Calculated properties

According to HSE06@PBE, a (110)-oriented surface of Rb₄HCl₃ [P4/mmm] (16.1 Å thick film) has a calculated lowest direct bandgap of 4.047 eV.
According to HSE06@PBE, a (110)-oriented surface of chalcopyrite LiInTe₂ [I4̄2d] (11.5 Å thick film) has a calculated lowest direct bandgap of 2.356 eV. When bulk LiInTe2 (tetragonal, I-42d) is measured, the band gap is 1.5 eV (direct).
According to PBE0@PBE, a thin (101̄0)-oriented layer of CdTe (thickness: approx. 12 Å) has a calculated lowest direct bandgap of 2.510 eV.
According to HSE06@PBE, a (111)-oriented surface of antifluorite Li₂Te [Fm3̄m] (11.2 Å thick film) has a calculated lowest direct bandgap of 3.777 eV.
According to PBE+D4, a freestanding sheet of beta-GaSe [P6₃/mmc] (3L) has a calculated lowest direct bandgap of 1.255 eV. Experimentally, bulk GaSe (P63/mmc) has a smallest direct gap of 1.97 eV (powder, diffuse reflectance).
At the DFT-PBEsol level, a freestanding sheet of AgBP₂S₆ [C2] (3L) shows a calculated lowest direct bandgap of 1.068 eV.
According to vdW-DF2, a freestanding sheet of hexagonal GaS (3L) has a calculated lowest direct bandgap of 1.107 eV. When bulk GaS (hexagonal, P63/mmc) is measured, the smallest direct gap is 3.05 eV.
At the DFT (LDA) level, a freestanding sheet of SnSSe [P3̄m1] (thickness 1 layer) shows a calculated lowest direct bandgap of 1.238 eV.
At the DFT (LDA) level, a sheet of SnGeSSe [Pm] (1 layer) shows a calculated lowest direct bandgap of 1.436 eV.
At the HSE06@PBE level, a (110)-oriented surface of chalcopyrite CdGeP₂ (8.1 Å thick film) shows a calculated lowest direct bandgap of 1.714 eV. Experiment gives bulk CdGeP2 (I-42d) a band gap of 1.8 eV.
At the HSE06@PBE level, a (112̄0)-oriented surface of SnSiC₂ [R3m] (10.0 Å thick film) shows a calculated lowest direct bandgap of 1.319 eV.
According to HSE06@PBE, a (0001)-oriented surface of Y₂O₃ [R3̄c] (10.0 Å thick film) has a calculated lowest direct bandgap of 3.972 eV. Experiment gives bulk Y2O3 (cubic, Ia-3) a band gap of 5.6 eV.
According to revPBE, HfO₂ [P4₂/nmc] has a calculated lowest direct bandgap of 4.748 eV. In the lab, HfO2 (monoclinic, P21/c) shows a smallest direct gap of 5.61 eV (powder, 300 K, diffuse reflectance).
According to DFT-PBE, a (100)-oriented surface of Cd₃SSeTe [Imm2] (6.6 Å thick film) has a calculated lowest direct bandgap of 1.197 eV.
At the DFT-PBE level, a thin (010)-oriented layer of Cd₂SnO₄ (thickness: approx. 10 Å) shows a calculated lowest direct bandgap of 0.668 eV.
According to HSE03, a freestanding sheet of FeOCl-type HfNCl (2L) has a calculated lowest direct bandgap of 3.047 eV. Experiment gives bulk HfNCl (R-3m) a smallest direct gap of 4.0 eV (powder, optical spectroscopy).
According to DFT-PBEsol, a (110) film of SiO2 (about 12 Å thick) has a calculated lowest direct bandgap of 3.961 eV.
According to HSEsol, a (110)-oriented surface of chalcopyrite AgInSe₂ (8.8 Å thick film) has a calculated lowest direct bandgap of 1.921 eV. Experimentally, bulk AgInSe2 (chalcopyrite, I-42d) has a band gap of 1.24 eV (300 K).
According to PBE0@PBE, wurtzite CdS [P6₃mc] has a calculated lowest direct bandgap of 2.825 eV. Measurements on CdS (P63mc) find a band gap of 2.58 eV (at 1.3 K).
According to BLYP, LaAsO3 [P21/m] has a calculated lowest direct bandgap of 2.793 eV.
At the DFT (LDA) level, a (112̄0)-oriented surface of AlBAs₂ [R3m] (9.1 Å thick film) shows a calculated lowest direct bandgap of 0.795 eV.
At the hybrid DFT (HSE06) level, a (112̄0)-oriented surface of B₂NP [R3m] (5.8 Å thick film) shows a calculated lowest direct bandgap of 2.046 eV.
According to HSE06@PBE, a freestanding sheet of Hf₂ZrSe₆ [C2/m] (thickness 1 layer) has a calculated lowest direct bandgap of 1.447 eV.
According to hybrid DFT (HSE06), a (112̄0)-oriented surface of Al₂CS [R3m] (3.4 Å thick film) has a calculated lowest direct bandgap of 2.646 eV.